Simulation summary

Crystal	Symmetry	Case	Theory	Remark	Result	lab value
AlSb, doped with 10^19.7 cm⁻³ Si and 10^19.5 cm⁻³ Te, grown at 900 °C with anion share 0	-	-	VASP (PBEsol)	-	log10 of the free hole concentration p in cm⁻³ 19.26; log10 of the solubility limit in cm⁻³ 20.02; supersaturation of the dopant -0.180 eV	-
RhPt2Zn	P2/m, No. 10	(001)-oriented surface	r²SCAN	-	work function 4.9 eV	-
KNaCd2F6	Pmc2_1, No. 26	-	r²SCAN	-	formation energy -2.7 eV per atom	-
RaPd3	Pnma, No. 62	-	r²SCAN	-	mean atomic volume 25 A^3/atom	-
wurtzite AlSb	-	-	r2SCAN+D4	-	mean atomic volume 29 A^3/atom	AlSb (F-43m): volume = 28.86 Å³/atom (diffraction)
θ-CuAl2	-	(101)-oriented surface	r²SCAN	-	work function 4.6 eV	-
Sc6Pt2Be	P-62m, No. 189	-	r²SCAN	-	mean atomic volume 20 A^3/atom	-
Cs3SrH5	P4/mmm, No. 123	-	r²SCAN	-	mean atomic volume 28 A^3/atom	-
Ba3AlGeF5	R-3m, No. 166	element: F, temperature: 800, vacancies: 0	PET-MAD, by classical dynamics	-	activation energy for F diffusion in the perfect crystal from MD with a universal potential 1.04 eV	-
Ti2WC3	C2/m, No. 12	-	r²SCAN	-	formation energy -0.7 eV per atom	-
copper Σ5(310) tilt boundary with boron and magnesium impurities	-	-	GGA-PBE	-	γ_GB -0.648 J m-2; ΔE_seg -0.988 eV per solute; segregation energy of the most weakly bound solute -0.648 eV; excess volume per GB area ΔV/A 1.22 Å	-
La3Cu4Sn4	Immm, No. 71	-	r²SCAN	-	mean atomic volume 23 A^3/atom	-
Li3CuSiS4	Pnma	-	r²SCAN	-	magnetization M 0.0 Bohr magnetons per atom	-
MgPt6Ag	Fm-3m, No. 225	(110)-oriented surface	GGA-PBE	-	work function 4.9 eV	-
Ir3In2Ga2	P4/mmm, No. 123	-	r²SCAN	-	formation energy -0.4 eV per atom	-
WSe2, doped with 10^19.7 cm⁻³ As, grown at 1100 °C with anion share 0.15 and 10^−3.5 bar of hydrogen, annealed at 425 °C	-	-	HSE06 defect energies with mass action	-	log10 of the free hole concentration p in cm⁻³ 18.72; supersaturation of the dopant -0.138 eV	-
Nd2ZrC2Se	P63/mmc	-	r²SCAN	-	mean atomic volume 19 A^3/atom	-
CuGaSe2, doped with 10^16 cm⁻³ Be, grown at 950 °C with anion share 1 and copper share 0.83	-	-	HSE (33% exact exchange) defect energies with mass action	-	log10 of the free hole concentration p in cm⁻³ 19.62; log₁₀ of the charge carried by compensating defects in e per cm³ 17.65; supersaturation of the dopant -1.15 eV	-
NpOsB4	Cmmm, No. 65	H interstitial	r²SCAN	-	interstitial hydrogen binding energy -1.18 eV; ΔV_rel(H_i) 3.0 Å^3; Δμ_tot of the cell upon incorporation of a single H atom 0.04 μ_B	-
LaPaF8	P422, No. 89	-	r²SCAN	-	mean atomic volume 14 A^3/atom	-
ErLuCl6	R-3, No. 148	-	r2SCAN+rVV10	-	formation energy -2.6 eV per atom	-
BaRh4Ge4	I4/m, No. 87	-	r²SCAN	-	formation energy -0.6 eV per atom	-
Hf2N2Te	P-3m1, No. 164	-	r2SCAN+rVV10	-	mean atomic volume 16 A^3/atom	-
Pt2Zn	I4/mmm, No. 139	(001)-oriented surface	GGA-PBE	-	work function 5.6 eV	-
UAuBi2	P4/nmm, No. 129	-	r²SCAN	the magnetic order is undecided	magnetization M 0.7 Bohr magnetons per atom	saturation moment per atom = 0.3125 μB (1.8 K, spontaneous magnetization along the easy axis)
Tb2Ni2Al	Immm, No. 71	H interstitial	r²SCAN	4f moments left out	interstitial hydrogen binding energy 0.40 eV; ΔV_rel(H_i) 3.9 Å^3; Δμ_tot of the cell upon incorporation of a single H atom 0.00 μ_B	-
Os3Au/Os(0001), 400 °C, 10000 Pa	-	-	our DFT code (PBE)	counted from water less hydrogen	energy of oxygen in the adsorbed state -0.34 eV	-
BiTeCl	P6_3mc, No. 186	-	HSE06	-	calculated band-gap energy 1.8 eV	band gap = 0.7 eV (polar hexagonal layered, optical spectroscopy)
Ge2TeSeS2	P1, No. 1	(001)-oriented surface	r2SCAN+rVV10	-	γ_surf 0.4 J m-2	-
NiAs-type ScTe	P63/mmc	-	r2SCAN+rVV10	-	mean atomic volume 25 A^3/atom	-
LaTi3SnBi3	Fmmm, No. 69	-	r²SCAN	-	calculated density 8.77 g/cm3; formation energy ΔE_cp relative to the most competing phases 44 meV/atom; E_coh 4.03 eV per atom; density of states at the Fermi level 0.53 per eV per atom	-
half-Heusler FeTiTe	-	-	r²SCAN	-	magnetization M 0.0 Bohr magnetons per atom	-